Simulation summary

| Crystal | Symmetry | System | Method | Volume per atom [Å³/atom] | measured |
|---|---|---|---|---|---|
| ScZn2NO2 | No. 36 | - | r²SCAN | 12.4 | - |
| PdIr2Ba | No. 160 | - | r²SCAN+rVV10 | 22.9 | - |
| MgLiH3 | No. 161 | - | mBEEF | 9.4 | - |
| A15 InNb3 | - | biaxial ε_∥ = -0.5%, (110) plane | GGA-PBEsol | 18.2 | unstrained InNb3 (Pm-3n): volume 18.64 Å³/atom (diffraction) |
| MoNbSi4C6 | No. 156 | - | MACE-MPA-0 (machine-learned potential) | 11.6 | - |
| Cd2Mg2KSb3 | No. 166 | - | LDA | 28.9 | - |
| CuAu-ordered GaAlN2 | - | m/n superlattice, m = 1, n = 1 | PET-OMat-S (machine-learned potential) | 11.2 | - |
| Al2RhTi | No. 139 | at p = 4.5 GPa | GGA-PBEsol | 14.0 | - |
| TiSe | P-6m2 | - | r²SCAN | 17.1 | TiSe (P63/mmc): volume 17.06 Å³/atom (diffraction) |
| orthorhombic CuSrO2 | - | - | optB88-vdW | 14.8 | - |
| Na2K2SeTe | No. 99 | - | r²SCAN0 | 31.5 | - |
| Ga2BiSbS4 | P2 | - | HSEsol | 21.5 | - |
| HgZnPt2Hf2 | No. 12 | - | SevenNet-l3i5 (machine-learned potential) | 18.2 | - |
| Mg3Zn3GeO8 | C2/m | - | r²SCAN | 10.0 | - |
| CuAlO2 | C2/m | - | optPBE-vdW | 10.3 | CuAlO2 (R-3m): volume 10.04 Å³/atom (diffraction) |
| Ga3CuAs2Se2 | No. 115 | at p = 1.5 GPa | PET-MAD-S 1.6 (machine-learned potential) | 21.9 | - |
| ZnIn4As4S | R3m | - | GAM | 29.2 | - |
| WBi6O12 | No. 148 | - | GGA-PBEsol | 15.1 | - |
| Nb2TaTi | No. 216 | - | TPSS | 17.7 | - |
| Ru4GeSi3 | No. 146 | at p = 4 GPa | BEEF-vdW | 13.4 | - |
| Ti2Mg2SrO7 | No. 44 | - | MS1 | 11.1 | - |
| CaOCl | No. 12 | - | BEEF-vdW | 21.1 | - |
| Ga4InAgTe2S2Se4 | No. 3 | - | r²SCAN+D4 | 26.0 | - |
| Sc9Hf2Zr | Immm | -0.75% uniaxial strain along [010] | GGA-PBEsol | 22.6 | - |
| Li2RbAs | No. 166 | - | WC | 25.2 | - |
| InKRb2I3Br | No. 6 | - | GGA-PBEsol | 43.0 | - |
| ZrAuAl | Amm2 | - | HSEsol | 18.0 | - |
| ZnSrBa2 | No. 123 | - | PET-MAD-S 1.6 (machine-learned potential) | 46.3 | - |
| CuPd2Sc | No. 139 | - | rev-vdW-DF2 | 15.2 | - |
| Ge3SiC4 | P-6m2 | - | rev-vdW-DF2 | 15.2 | - |
| YTlSSe | P-6m2 | -1.2% uniaxial strain along [0001] | HSE | 27.5 | - |
| GeTa2C2Sn | I-4m2 | - | PET-OMat-S (machine-learned potential) | 17.6 | - |